First-principles data

[GGA-PBE] SrCaNi4As4 [C2/m]: near-Fermi-level density of states (DOS, window half-width ≈ 0.2 eV) = 0.510 states/eV per atom
[PET-MAD-S 1.6 (machine-learned potential)] In2Ga3N2As3 [#44], -1% uniaxial strain along [100]: mean atomic volume = 19.4 Å³ per atom
[WC] cubic perovskite SrTiO3: mean atomic volume = 11.9 Å³ per atom; vs observed: volume 11.91 Å³/atom (diffraction)
[GGA-PBEsol] WMoTe4, sheet: E_vac − E_CBM = 3.66 eV
[GGA-PBE] AgCrSe2 [#160], +1.5% biaxial strain in the (11-20) plane: unit-cell parameter a = 3.782 Å, lattice constant c = 21.39 Å, density = 6.062 g/cm3, mean NN distance = 2.557 Å, minimum first-shell coordination distance d_min of Cr = 2.533 Å, first-shell Cr bond distance (max.) = 2.604 Å; vs observed: unstrained AgCrSe2 (R3m): a = 3.69, c = 21.024 Å (4 K, diffraction)
[LDA] GaAlN2 [#156], -1.5% biaxial strain in the (11-20) plane: effective mass of electrons = 0.26 mₑ
[GGA-PBEsol] 1:2 ordered perovskite Ba3MgNb2O9, -3.6% uniaxial strain along [0001]: computed energy gap = 2.66 eV
[GGA-PBEsol] cubic CaTiO3 [#221]: wavenumber of the lowest-lying optical phonon at the Brillouin zone centre (negative if imaginary) = -136.0 cm⁻¹, mean electronic dielectric constant ε∞ = 6.315; vs observed: CaTiO3 (Pnma): electronic permittivity 5.7 (single crystal, infrared reflectivity fit)
[LDA] rocksalt VN [#225]: mean atomic volume = 8.3 Å³ per atom; vs observed: volume 8.77 Å³/atom (diffraction)
[SevenNet-0 (machine-learned potential)] VPtSi [#216], at 16 GPa: mean atomic volume = 15.2 Å³ per atom
[PET-OMat-S (machine-learned potential)] elpasolite Cs2LiLuCl6: mean atomic volume = 29.2 Å³ per atom
[SevenNet-l3i5 (machine-learned potential)] HfZr3O8 [#1]: mean atomic volume = 12.1 Å³ per atom